DFT results

[WC] V4NiPd in Cmmm, +3% biaxial strain in the (001) plane: density of states within about 0.2 eV of the Fermi energy = 1.131 states/eV per atom
[r2SCAN meta-GGA] Ti₂LaKO₆ in #12, +2% strain along [010], no Poisson relaxation: total energy per atom referenced to zero strain = 3.757 meV per atom, uniaxial tensile stress (negative in compression) = 3.515 GPa
[r2SCAN+SOC] ScAgCuIn in F-43m, -2% biaxial strain in the (001) plane: mean atomic volume = 17.5 A^3/atom
[EAM (force field)] Co₂NiFe₃ in #65 (remark: doubtful: it relaxed to a cell whose proportions differ from the given one's by over 8%): mean atomic volume = 11.4 A^3/atom
[MACE-MPA-0 (machine-learned potential)] Y3Ni2CuAl3 in P-62m: Voigt–Reuss–Hill shear modulus = 41.66 GPa, polycrystalline Young's modulus (Hill) = 107.1 GPa, elastic tensor component C11 = 131.4 GPa, elastic tensor component C12 = 51.28 GPa, elastic tensor component C13 = 69.08 GPa, elastic tensor component C33 = 108.6 GPa
[optB86b-vdW] Al₂CoTi₂ in #2: density of states within about 0.4 eV of the Fermi energy = 0.951 states/eV per atom
[DFT (PBEsol)] Cu₂VMoGe₄ in #99 (remark: without LO-TO splitting): highest-frequency Γ mode without LO–TO splitting = 284 cm⁻¹
[DFT (PBEsol)] Ti2C in Fd-3m: electron-phonon coupling constant λ = 0.147, electron mean free path at room temperature = 11.43 nm
[r2SCAN meta-GGA] Heusler ScCu2In in Fm-3m, -2% biaxial strain in the (001) plane: mean atomic volume = 15.9 A^3/atom [experimental value: unstrained ScCu2In (Fm-3m): volume = 16.09 Å³/atom (diffraction)]
[rev-vdW-DF2] BTeF in P3m1: lowest zone-centre optic mode frequency (negative when imaginary) = 180.5 cm⁻¹
[rev-vdW-DF2] zirconium disulfide (ZrS₂) in #186, (0001) plane strained biaxially by -4.5%, remaining dimensions unchanged: lowest zone-centre optic mode frequency (negative when imaginary) = 27.14 cm⁻¹
[HSE06 hybrid DFT] RuW₂MoCN in #44: theoretical band-gap energy = 0.00 eV
[vdW-DF2] SnCuPdPt in #119: ρλ perpendicular to the c-axis = 15.93 10⁻¹⁶ Ω m², ρλ along the c-axis = 8.166 10⁻¹⁶ Ω m²
[DFT (PBEsol)] Hg₂ZnAu₆Pt₃ in #35, (100)-plane biaxial strain: -2%: mean atomic volume = 16.6 A^3/atom
[SevenNet-l3i5 (machine-learned potential)] ordered Sn₀.₂₅Ge₀.₇₅ in #166, +3% strain along [112̄0], no Poisson relaxation: lowest zone-centre optic mode frequency (negative when imaginary) = 34.58 cm⁻¹
[HSE06 hybrid DFT] Mg₂BaN₂ in #164, under an applied pressure of 12 GPa: theoretical band-gap energy = 1.82 eV
[r2SCAN meta-GGA] Ag₂SiTeO₆ in #146 (remark: without LO-TO splitting): highest-frequency Γ mode without LO–TO splitting = 729 cm⁻¹
[r2SCAN meta-GGA] Al₂PdRu in #225: density of states within about 0.2 eV of the Fermi energy = 0.338 states/eV per atom, avg. Fermi velocity vF = 5.003 10⁵ m/s, isotropically averaged Drude plasma energy = 4.925 eV, direction-averaged ρλ = 14.38 10⁻¹⁶ Ω m²
[DFT (PBEsol)] InAg₂KCl₆ in #148: conduction-band effective mass = 0.56 m0
[HSE06 hybrid DFT] purple gold (AuAl₂): mean atomic volume = 18.2 A^3/atom [experimental value: volume = 18.00 Å³/atom (diffraction)]
[HSE06+D3(BJ)] Bi₂S₂Se in #166, +1.6% strain along [11̄00], no Poisson relaxation: theoretical band-gap energy = 1.21 eV
[DFT (PBEsol)] ZnCuIrLa in #160, keeping the SrIrCuZn lattice: average nearest-neighbour interatomic distance = 2.629 Å, average nearest-neighbor distance at the 14-coordinate La site = 3.374 Å
[DFT (PBEsol)] NiMoSi₂ in #8: density of states within about 0.2 eV of the Fermi energy = 0.527 states/eV per atom, avg. Fermi velocity vF = 2.751 10⁵ m/s, Voigt–Reuss–Hill shear modulus = 73.20 GPa, polycrystalline Young's modulus (Hill) = 196.3 GPa, isotropically averaged Drude plasma energy = 3.062 eV, direction-averaged ρλ = 17.73 10⁻¹⁶ Ω m²
[MS0] ordered PbS₀.₃₇₅Se₀.₁₂₅Te₀.₅ in #166 (remark: doubtful: it includes the strain energy of another functional's geometry): formation enthalpy = -0.41 eV per atom
[r2SCAN meta-GGA] Nb₃Zr₅ in #123: formation enthalpy = 0.12 eV per atom
[PET-OMAD-S (machine-learned potential)] SrLuCuS3 in Cmcm: bulk modulus = 57 GPa
[HSE06 hybrid DFT] AlZn₂BaGe in #42: density of states within about 0.4 eV of the Fermi energy = 0.251 states/eV per atom
[MACE-MPA-0 (machine-learned potential)] RhIrRuW in #22: mean atomic volume = 14.6 A^3/atom
[DFT (PBEsol)] La3SnO in Pm-3m, -1.6% biaxial strain in the (001) plane: mean atomic volume = 24.3 A^3/atom
[DFT (PBEsol)] Ti3Cu2 in I4/mmm (remark: without LO-TO splitting): highest-frequency Γ mode without LO–TO splitting = 298 cm⁻¹
[r2SCAN meta-GGA] SnAl₂Fe₃ in #164 (remark: doubtful): elastic tensor component C11 = 188.2 GPa, elastic tensor component C12 = 91.37 GPa, elastic tensor component C13 = 48.77 GPa, elastic tensor component C33 = 270.9 GPa, elastic tensor component C44 = 13.26 GPa
[HSE06 hybrid DFT] Pd₂Ta₃ in #139, (001)-plane biaxial strain: -1%: density of states within about 0.2 eV of the Fermi energy = 0.499 states/eV per atom, average in-plane stress (σxx + σyy)/2 (tensile > 0) = -2.953 GPa